LaCu4 (I-4m2): calculated and measured properties

Volume: calculated: PBEsol 16.11 Å³/atom; r²SCAN 16.57 Å³/atom | expt.: 16.92 Å³/atom (diffraction)